First-principles data

When NiMn2S2Se (#156) (-1% biaxial strain parallel to (11-20)) is calculated with DFT-PBEsol (remark: doubtful), the volume is 15 Å³ per atom.
When ZrN (zirconium nitride) (#194) is calculated with DFT (LDA), the energy of formation is -1.8 eV per atom. As measured, ZrN (Fm-3m) has a formation enthalpy of -1.928 eV/atom (298 K).
When SrMnO3 (strontium manganite) (#221) is calculated with MACE-MPA-0 (machine-learned potential) (remark: not the ground state), the volume is 12 Å³ per atom. When SrMnO3 (P63/mmc) is measured, the volume is 11.64 Å³/atom (diffraction).
When tetragonal BiOBr (P4/nmm) (-0.75% uniaxial strain along [100]) is calculated with optB88-vdW (remark: without LO-TO splitting), the top optical phonon is 433 cm⁻¹.
We ran PW91 on ordered Ga0.5Al0.5As (#8) and found that its mean electron mass is 0.07 electron masses.
When GeSi3O8 (P321) is calculated with rigid-ion Morse (force field), the volume is 18 Å³ per atom.
We ran DFT-PBEsol on Sn (tin) (#65) and found that its density of states within about 0.2 eV of the Fermi level is 0.546 states/eV per atom, its mean Fermi velocity is 13.60 10⁵ m/s, its shear modulus (Hill average) is 13.76 GPa, its Young's modulus (Hill average) is 38.06 GPa, its Poisson's ratio (Hill average) is 0.384 and its longitudinal speed of sound in a polycrystal is 3.210 km/s. Experimentally, Sn (I41/amd) has a Poisson's ratio of 0.34 (polycrystal, rolled) and a longitudinal speed of sound of 3.43 km/s. Experimentally, Sn (tetragonal, I41/amd) has a shear modulus of 18.4 GPa. Experimentally, Sn (β, I41/amd) has a Young's modulus of 49.9 GPa (293 K).
When 2H-tungsten diselenide is calculated with rev-vdW-DF2, the bulk modulus is 50 GPa. Experimentally, WSe2 (P63/mmc) has a bulk modulus of 72 GPa.